(NH4)2S5 (P21/c): theory against experiment

### Volume
| source | value | notes |
|---|---|---|
| r2SCAN+rVV10 | 12.76 Å³/atom | calculated |
| lab | 13.35 Å³/atom | diffraction |